Compound & Symmetry & Case & Method & Remark & Result & observed \\
\hline
zinc-blende ZnS & - & under biaxial strain of +1.5% in the (001) plane & HSE06@PBE & - & calculated E_gap 3.26 eV & unstrained ZnS (zinc blende, F-43m): band gap = 3.7 eV \\
GaBNAs & P-6m2, no. 187 & - & r²SCAN+rVV10 & doubtful: the gap is so narrow that the bands may be inverted & orientationally averaged effective hole mass (harmonic average) 0.189 m₀ & - \\
Cs4ICl3 & Im-3m, no. 229 & - & HSE06 & - & calculated E_gap 5.68 eV & - \\
delafossite AgInO2 & R-3m & +1.2% biaxial strain in the (0001) plane & PBE+D3 & - & calculated E_gap 0.32 eV & unstrained AgInO2 (α, delafossite, R-3m): band gap = 1.9 eV \\
rock-salt KCl & Fm-3m & - & r²SCAN+D3(BJ) & - & orientationally averaged effective hole mass (harmonic average) 1.667 m₀ & - \\
WMoRhAl5 intermetallic & P4/mmm, no. 123 & - & r2SCAN & - & lowest zone-centre optic mode frequency (negative when imaginary) 88.41 cm⁻¹ & - \\
rock-salt CaS & - & P = 1 GPa & r2SCAN & - & volume 22.8 A^3/atom & CaS (Fm-3m) at ambient pressure: volume = 23.03 Å³/atom (diffraction) \\
fcc Ag & - & - & LDA & - & volume 16.0 A^3/atom & volume = 17.05 Å³/atom (293 K, diffraction) \\